First-principles data

Within DFT (LDA), the (001) surface of Cu4ZrS4 [I-42m] (16.0 Å film) is found to have a calculated electronic band gap of 1.3 eV.
Within DFT (r2SCAN), Ga2PAs [No. 166] is found to have a calculated electronic band gap of 0.7 eV. Experiment gives Ga2PAs (alloy, F-43m) a band gap of 2.0 eV (300 K).
Within hybrid DFT (HSE06), a (010) film of Ba2InPbP (approximately 10 Å thick, indexed in the ordered unit cell, with Al on the outermost In sites) is found to have a calculated electronic band gap of 0.6 eV.
LaMn2B2 [Fmmm] was studied in PBEsol+DMFT, where its calculated electronic band gap equals 0.0 eV.
Within vdW-DF3-opt2, a (010) film of VMo3 (about 9 Å thick ({110} on the underlying cubic axes), with Ta for the outermost V) is found to have a calculated electronic band gap of 0.0 eV.
Within r2SCAN+D3(BJ)-ATM, the MoPt5Cu4(110) surface [No. 123] (d_slab = 7.8 Å) is found to have a calculated electronic band gap of 0.0 eV.
Within hybrid DFT (HSE06), the (010) surface of TaV5C6 [C2/m] (8.9 Å film) is found to have a calculated electronic band gap of 0.0 eV.
Within DFT (LDA), Zr4Ti2NbBi [No. 38] is found to have a calculated electronic band gap of 0.0 eV.
Y5Sc4In4 [No. 87] was studied in hybrid DFT (HSE06), where its calculated electronic band gap equals 0.0 eV.
SnInSbTe4 [No. 160] was studied in r2SCAN+rVV10, where its calculated electronic band gap equals 0.0 eV.
Within GW (G₀W₀@HSE06), Nb2FeNiSn2 [I-42d] is found to have a calculated electronic band gap of 0.3 eV.
Pd3Ge4 [No. 166] was studied in hybrid DFT (HSE06), where its calculated electronic band gap equals 0.0 eV.
Within OFR2, W5Mo4 [No. 139] is found to have a calculated electronic band gap of 0.0 eV.
the SrOs2O6(10-11) surface [No. 162] (d_slab = 10.2 Å) was studied in HISS+SOC, where its calculated electronic band gap equals 0.3 eV.
the Pt4Pd5Ge4(101) surface [No. 87] (d_slab = 7.4 Å) was studied in hybrid DFT (HSE06), where its calculated electronic band gap equals 0.0 eV.
the V2GaC(11-20) surface [No. 194] (d_slab = 5.8 Å) was studied in DFT (r2SCAN), where its calculated electronic band gap equals 0.0 eV.
Within r2SCAN+SOC, Y5ScP2As3Sb [No. 8] is found to have a calculated electronic band gap of 0.0 eV.
the Li2NbF6(10-10) surface [No. 162] (d_slab = 12.8 Å) was studied in DFT (PBEsol), where its calculated electronic band gap equals 0.0 eV.
the Ta2MoPd(110) surface [No. 123] (d_slab = 6.9 Å) was studied in HSEsol, where its calculated electronic band gap equals 0.0 eV.
Within hybrid DFT (HSE06), CsPrS2 [No. 166] is found to have a calculated electronic band gap of 0.0 eV.
Within hybrid DFT (HSE06), a sheet of SnGeSe3 [No. 14] (1-layer) is found to have a calculated electronic band gap of 2.2 eV.
Within DFT (r2SCAN), the (100) surface of SrFeRhAs2 [I-4m2] (4.0 Å film) is found to have a calculated electronic band gap of 0.0 eV.
the CaPt2Ga2(100) surface [No. 129] (d_slab = 8.2 Å) was studied in DFT (r2SCAN), where its calculated electronic band gap equals 0.0 eV.
Within hybrid DFT (HSE06), the (010) surface of MoRuNi [P21/m] (4.2 Å film) is found to have a calculated electronic band gap of 0.0 eV.
the Cu2NiAsS4(100) surface [No. 121] (d_slab = 7.8 Å) was studied in DFT (r2SCAN), where its calculated electronic band gap equals 0.0 eV.
Within hybrid DFT (HSE06), RhAl2Cu2 [No. 83] is found to have a calculated electronic band gap of 0.0 eV.
Within BEEF-vdW, the (100) surface of SrCu4Ga4 [I4/m] (8.3 Å film) is found to have a calculated electronic band gap of 0.0 eV.
KLi2SbSe4 [No. 121] was studied in GW (G₀W₀@r2SCAN), where its calculated electronic band gap equals 3.0 eV.
Within hybrid DFT (HSE06), Sr4MgZnSbAs3 [Cm] is found to have a calculated electronic band gap of 1.1 eV.
Sr2AgZn [No. 6] was studied in hybrid DFT (HSE06), where its calculated electronic band gap equals 0.0 eV.
Within hybrid DFT (HSE06), the (10-10) surface of Y2IrGa3 [P63/mmc] (9.4 Å film) is found to have a calculated electronic band gap of 0.0 eV.
A sheet of Mo2SeTe3 [No. 10] (2-layer-thick film) was studied in HSE12, where its calculated electronic band gap equals 1.6 eV.